DFT results

When B1 HfN is calculated with DFT (PBE) (remark: without LO-TO splitting), the highest optical phonon frequency at Γ is 490 cm⁻¹.
We ran DFT (PBEsol) on Co3MnLi4O8 in R-3m, No. 166 (remark: doubtful: the average over energy may be far from the value at the Fermi level itself, and can even change the other way) and found that its near-EF spin polarization is -62.65 %.
When Ti2AuScO6 in I-42m, No. 121 is calculated with MACE-MPA-0 (machine-learned potential) (remark: without LO-TO splitting), the highest optical phonon frequency at Γ is 758 cm⁻¹.
When SbTaCl8 in Cmmm, No. 65 (at 0.5 GPa) is calculated with PBE+D3(BJ), the maximum first-shell bond length around tantalum is 2.388 angstrom and the (V − V0)/V0 is -3.136 %.
When ZnCdMg2S4 in P4mm, No. 99 (at 4.5 GPa) is calculated with HSE06@PBE, the theoretical direct band gap is 2.459 eV.
When PtS2 in P-3m1, No. 164 (+1.6% uniaxial strain along [1-100]) is calculated with r2SCAN+rVV10 (remark: doubtful: it relaxed to a cell whose proportions differ from the given one's by over 8%), the softest optical mode frequency at q = 0 (negative if unstable) is 300.6 cm⁻¹.
We ran DFT (PBE) on La2SbF2Cl in P4mm, No. 99 (on the lattice of La2AsF2Cl) and found that its modulus of rigidity (Hill average) is 28.87 GPa, its E_Hill is 78.05 GPa, its elastic stiffness c11 is 128.6 GPa, its elastic stiffness c12 is 56.57 GPa, its elastic stiffness c13 is 76.75 GPa and its elastic stiffness c33 is 111.0 GPa.
We ran PET-OMAD-S (machine-learned potential) on ordered Hf0.25Ti0.75Si2 in Amm2, No. 38 and found that its ΔHf is -0.66 eV per atom.
When HfTiCrN3 in P3m1, No. 156 is calculated with r2SCAN meta-GGA, the magnetization M is 0.35 μB per atom.
We ran DFT (PBE) on ZnYLiP2 in Pmmm, No. 47 and found that its DOS near EF (about ±0.2 eV) is 0.220 states/eV per atom.
We ran DFT (PBE) on Cu4Ni2La2P5 in I4/mmm, No. 139 and found that its magnetization M is 0.00 μB per atom.
When NbOS in Cmmm, No. 65 is calculated with SevenNet-0 (machine-learned potential), the V/N is 15.8 Å^3/atom.
When PTaC2 in P3m1, No. 156 is calculated with DFT-LDA, the DOS near EF (about ±0.2 eV) is 0.266 states/eV per atom.
We ran DFT (PBE) on CuInO2 in R-3m (at 20 GPa) and found that its unit cell dimension a is 3.221 angstrom, its cell parameter along the c axis is 14.25 angstrom, its theoretical density is 8.187 g/cc, its mean distance to the closest neighbouring atom is 2.204 angstrom and its average Cu-site bond length (6 nearest neighbors) is 2.211 angstrom.
When AuLi3H4O4 in Cm, No. 8 is calculated with SevenNet-l3i5 (machine-learned potential) (remark: without LO-TO splitting), the highest optical phonon frequency at Γ is 3583 cm⁻¹.
We ran DFT (PBEsol) on NbMoCN in P3m1 and found that its unit cell dimension a is 2.906 angstrom, its cell parameter along the c axis is 5.746 angstrom, its theoretical density is 8.493 g/cc and its mean distance to the closest neighbouring atom is 2.189 angstrom.
When ZnSnSeTe in Pm, No. 6 (-2% biaxial strain in the (001) plane) is calculated with PET-OMat-S (machine-learned potential), the ΔE vs. the undeformed cell is 4.067 meV/atom and the ⟨σ∥⟩ (tension positive) is -1.097 GPa.
We ran MACE-MPA-0 (machine-learned potential) on AgLaSTe in P21/c, No. 14 and found that its ΔHf is -1.29 eV per atom.
When Al3B5N8 in C2 is calculated with rev-vdW-DF2, the unit cell dimension a is 11.20 angstrom, the b is 4.662 angstrom, the cell parameter along the c axis is 5.473 angstrom, the theoretical density is 2.927 g/cc, the mean distance to the closest neighbouring atom is 1.538 angstrom and the β angle of the conventional unit cell is 101.2 deg.
We ran PBE+D3(BJ) on sinoite (Si2N2O) (-1.5% biaxial strain in the (010) plane) and found that its ΔE vs. the undeformed cell is 4.859 meV/atom and its ⟨σ∥⟩ (tension positive) is -4.573 GPa.
We ran DFT (PBE) on TiFeLa2O6 in P4/mmm, No. 123 (at 1.5 GPa) and found that its DOS near EF (about ±0.2 eV) is 0.282 states/eV per atom, its near-EF spin polarization is -66.65 % and its maximum local spin moment is 2.973 μB.
We ran B3LYP on wurtzite CdSe and found that its theoretical direct band gap is 1.637 eV. Measurements on it find a band gap of 1.74 eV (hexagonal).
We ran DFT (PBEsol) on TaZrC2 in R-3m, No. 166 and found that its DOS near EF (about ±0.2 eV) is 0.284 states/eV per atom, its ⟨vF⟩ is 7.256 10⁵ m/s, its free-carrier plasma energy averaged over all directions is 6.079 eV, its bare in-plane plasma frequency ωp,ab is 5.920 eV, its intraband plasma energy for polarisation parallel to the c axis is 6.385 eV and its direction-averaged resistivity scaling figure of merit (ρ0λ) is 10.27 10⁻¹⁶ Ω m².
When Ta2O5 in I4/mmm, No. 139 is calculated with HSE06@PBE, the theoretical direct band gap is 3.459 eV. In experiments on Ta2O5 (Amm2), the band gap is 4.0 eV (powder, diffuse reflectance).